* TlPd2Se3 (space group P-3m1, No. 164): HSE06 calculated Eg (direct) 0.67 eV
* SbO(PO4) (space group C2/c, No. 15): HSE06 calculated Eg (direct) 4.90 eV
* Ag2GeTe2Se (space group Cc, No. 9): HSE06 calculated Eg (direct) 1.31 eV, calculated electronic band gap Eg with SOC included 1.08 eV
* ZnIn2GeN4 (space group Pmn21, No. 31): HSE06 calculated Eg (direct) 1.71 eV
* Sr3As4 (space group Fdd2, No. 43): HSE06 calculated Eg (direct) 1.40 eV
* hexagonal La2O2S: r²SCAN calculated Eg (direct) 3.57 eV
* CuNi3O4 (space group Cmmm, No. 65): r2SCAN+U calculated Eg (direct) 1.45 eV
* Lu2Pt2O7 (space group Fd-3m, No. 227): r2SCANh calculated Eg (direct) 3.44 eV, crystal density 11.13 g cm⁻³, decomposition energy (negative if stable) -136 meV per atom
* AgCu2SbS4 (space group I-42m, No. 121): HSE06 calculated Eg (direct) 0.70 eV
* Sr2Bi2Te5 (space group P-3m1, No. 164): r²SCAN calculated Eg (direct) 1.01 eV
* BIBO (BiB3O6): HSE06 calculated Eg (direct) 5.86 eV
* Ca3HgO4 (space group Pmmn, No. 59): HSE06 calculated Eg (direct) 2.90 eV
* ScV2O6 (space group Cm, No. 8): r2SCAN+U calculated Eg (direct) 0.99 eV
* tetragonal NaTaO3 (space group P4/mbm): HSE06 calculated Eg (direct) 4.16 eV, crystal density 7.03 g cm⁻³, decomposition energy (negative if stable) 6 meV per atom; vs experiment: NaTaO3 (perovskite type, Pnma): density = 7.119 g/cm³ (X-ray cell volume); NaTaO3 (perovskite, Pnma): band gap = 4.0 eV (powder, solid-state synthesis at 850 °C)
* KCuZrS3 (space group Cmcm, No. 63): HSE06 calculated Eg (direct) 1.54 eV, crystal density 3.69 g cm⁻³, decomposition energy (negative if stable) -64 meV per atom; vs experiment: optical gap = 1.4 eV (at an unstated temperature, by diffuse reflectance, on a powder)
* CrTiVS4 (space group Cm, No. 8): HSE06 calculated Eg (direct) 1.55 eV